ZnLi2OSe [P4/mmm, tetragonal], point defect Se(Zn)^{0}, 40-atom cell, from the pure elements by vdW-DF-cx (remark: doubtful: it includes the strain energy of another functional's geometry) => defect formation energy 2.5 eV
BiInS3 [P21/m], (010) surface, 3.9 Å film by optB88-vdW => calculated smallest direct gap 2.177 eV [experiment: BiInS3 (Pnma): band gap = 1.3 eV (film, 500 nm, optical absorption)]
In5P3As2 [Imm2, orthorhombic] by PET-OMat-S (machine-learned potential) => volume 28 Å³ per atom
chalcopyrite lithium indium telluride (110), 6.9 Å film by rev-vdW-DF2 => ionization potential 5.6 eV